r2SCAN+rVV10 with independent particles and HSE06's gap, at long wavelengths run on ZnAlSbTe [R3m] finished: long-wave birefringence by independent particles = 0.028, long-wave refractive index by independent particles = 2.93
r2SCAN+U with independent particles and r2SCAN+U's gap, at long wavelengths run on Zn3CoFe8O16 [P-4m2] finished: long-wave birefringence by independent particles = 0.018, long-wave refractive index by independent particles = 2.28
r2SCAN with independent particles and HSE06's gap, at long wavelengths run on In2TeS [P3m1] finished: long-wave birefringence by independent particles = 0.087, long-wave refractive index by independent particles = 2.67
r2SCAN+U with independent particles and r2SCAN+U's gap, at long wavelengths run on Ba3Mo2O8 [C2] finished: long-wave birefringence by independent particles = 0.021, long-wave refractive index by independent particles = 2.08
r2SCAN+rVV10 with independent particles and G0W0's gap, at long wavelengths run on MgZn4Te5 [P3m1] finished: long-wave birefringence by independent particles = 0.009, long-wave refractive index by independent particles = 2.55
r2SCAN with independent particles and HSE06's gap, at long wavelengths run on 3R-MoS2 finished: long-wave birefringence by independent particles = 0.800, long-wave refractive index by independent particles = 3.47; vs measured: refractive index 4.12 (3-layer polytype, at 1520 nm, in the basal plane, s-SNOM imaging of waveguide modes); MoS2 (layered, uniaxial, P63/mmc): size of the birefringence 1.34 (at 1550 nm, optically negative, spectroscopic ellipsometry)
r2SCAN+rVV10 with independent particles and HSE06's gap, at long wavelengths run on BeAl2SiN4 [Pc] finished: long-wave birefringence by independent particles = 0.031, long-wave refractive index by independent particles = 2.01
an independent-particle absorption spectrum (r2SCAN, shifted to HSE06's gap) run on stannite CuZn2GaSe4 finished: long-wave birefringence by independent particles = 0.026, spread of the onset of absorption between polarisations = 0.07 eV, long-wave refractive index by independent particles = 2.62, electronic permittivity by independent particles = 6.86, theoretical height of the onset of absorption above the band gap = 0.08 eV